Computed values

HISS+SOC gives LuSc3S4F4 (space group I4mm) ((110) biaxial strain, ε = +2.25%) a computed direct band gap of 2.057 eV, a strain energy Es of 7.663 meV per atom and an average in-plane normal stress (+ tensile, − compressive) of 3.554 GPa.
As measured, Cs2S (Pnma) has a volume of 39.93 Å³/atom (diffraction). PET-OMat-S (machine-learned potential) predicts that Cs2S (space group Fm-3m) has an atomic volume of 46.5 Å³/atom.
In experiments on unstrained Mg2V2O7 (triclinic, P-1), the density is 3.1 g/cm³ (observed density). r2SCAN gives Mg2V2O7 (space group C2/m) ((100) biaxial strain, ε = -0.5%) an a of 6.415 Å, a unit-cell edge length b of 8.567 Å, a cell length c of 4.916 Å, a crystal density of 3.304 g/cm^3, a mean nearest-neighbor separation of 1.771 Å and a shortest center-to-vertex distance in the Mg coordination polyhedron of 2.052 Å.
r2SCAN gives La2NiAg (space group R3m) an atomic volume of 27.9 Å³/atom.
HSE06+D3 gives ordered InTe0.5Se0.5 (space group Cm) (uniaxial strain ε = +2% along [010]) a computed direct band gap of 1.479 eV, a strain energy Es of 1.722 meV per atom and a uniaxial stress (+ tensile, − compressive) of 0.861 GPa.
r²SCAN+SOC gives ordered YAl0.5In0.5I4 (space group P-1) a computed energy gap of 0.92 eV.
HSE06 predicts that CaAl2O4 (space group P21/m) (remark: without LO-TO splitting) has a top zone-centre optical mode of 751 1/cm.
r2SCAN predicts that ordered Sc0.5Al0.5N (space group P4/mmm) (under 1.5 GPa) has a computed direct band gap of 1.123 eV.
HSE06 predicts that ordered CsK0.5Rb0.5PtC2 (space group Cm) has a computed energy gap of 1.92 eV.
r2SCAN gives Li2MoOF5 (space group Cm) an atomic volume of 10.5 Å³/atom.
PBEsol gives In3Ga2B2As7 (space group R3m) (lattice fixed to that of In3Ga2B2P7) (remark: without LO-TO splitting) a top zone-centre optical mode of 684 1/cm.
PBEsol predicts that Zr2PdIrCu2In2 (space group P-4m2) has an enthalpy of formation of -0.47 eV atom⁻¹.